{"formula": "TiAl3-type Pd3In", "sg": "I4/mmm", "case": "+1% biaxial strain in the (110) plane", "xc": "r²SCAN", "unit-cell edge length a [Å]": 4.122, "unit cell dimension c [Å]": 7.597, "ρ_calc [g/cc]": 11.17, "avg. NN distance rNN [Å]": 2.802, "shortest Pd–neighbor distance in the first coordination shell [Å]": 2.802, "distance from Pd to its farthest first-shell neighbor [Å]": 2.945, "experimental value": "unstrained Pd3In (I4/mmm): a = 4.1, c = 7.476 Å"}
{"formula": "CrIrTe", "sg": "Cmcm", "xc": "r2SCAN+D3(BJ)", "unit-cell edge length a [Å]": 3.765, "unit-cell edge length b [Å]": 16.52, "unit cell dimension c [Å]": 3.841, "ρ_calc [g/cc]": 10.34, "avg. NN distance rNN [Å]": 2.483}